First-principles data

DFT (r2SCAN) predicts that α-AlH3 has a computed band gap of 3.1 eV. When it is measured, the optical gap is 3.72 eV (powder, UV-vis diffuse reflectance absorption edge).
DFT (LDA) gives In2AlN3 (space group I-4m2) (+2.4% uniaxial strain parallel to [001]) a computed band gap of 0.4 eV.
DFT-PBEsol predicts that Ti2CN (space group P4/mmm) has a computed band gap of 0.0 eV.
GW (G0W0@PBE) gives wurtzite BP (-2.4% biaxial strain parallel to (11-20)) a computed band gap of 1.2 eV. Measurements on unstrained BP (adamantine, F-43m) find a band gap of 2.0 eV (300 K).
LDA (VWN) predicts that Ta2Nb3 (space group R-3m) has a computed band gap of 0.0 eV.
B3LYP gives galena (PbS) (ε_biax = +3.6% in the (001) plane, all other strains zero) a computed band gap of 1.7 eV. When unstrained PbS (Fm-3m) is measured, the band gap is 0.41 eV (direct).
PBEsol+D3 gives GaAlO3 (space group R3m) (+0.5% biaxial strain parallel to (0001)) a computed band gap of 1.9 eV. When GaAlO3 (alloy, R-3c) is measured, the band gap is 6.45 eV (film, XPS energy-loss onset).
GW (G0W0@PBE) gives Si (under 3 GPa) a computed band gap of 1.0 eV. When Si (cubic, Fd-3m) at ambient pressure is measured, the band gap is 1.12 eV (298 K).
WC predicts that kotulskite (PdTe) has a computed band gap of 0.0 eV. In the lab, it shows a band gap of 0 eV (NiAs type, a metal, no gap).
GW (G0W0@PBE) predicts that ScGaAlN3 (space group P3m1) has a computed band gap of 2.5 eV.
optB88-vdW gives RuCu (space group P-6m2) a computed band gap of 0.0 eV.
optB88-vdW gives NaCl-type SnAs (under 4.5 GPa) a computed band gap of 0.0 eV.
DFT-PBEsol predicts that zinc-blende GaP (space group F-43m) (-1% biaxial strain in the (001) plane) has a computed band gap of 1.4 eV. Experiment gives GaP (F-43m) a band gap of 2.25 eV (p-type).
GW (G0W0@PBE) gives BN (space group P6_3/mmc) a computed band gap of 2.0 eV. Experimentally, BN (hexagonal, P63/mmc) has a band gap of 6.4 eV (approximate).
LAK predicts that ZnSe (-1% biaxial strain parallel to (111)) has a computed band gap of 2.2 eV. When unstrained ZnSe (zincblende, F-43m) is measured, the band gap is 2.7 eV (298 K).
HSE06@PBE gives berndtite (SnS2) (space group P-3m1) (-2.25% uniaxial strain parallel to [1-100]) (remark: doubtful: the step to a band edge, which was taken from another method's bands, may not hold here) a computed band gap of 1.9 eV. When SnS2 (P-3m1) is measured, the band gap is 2.1 eV (n-type).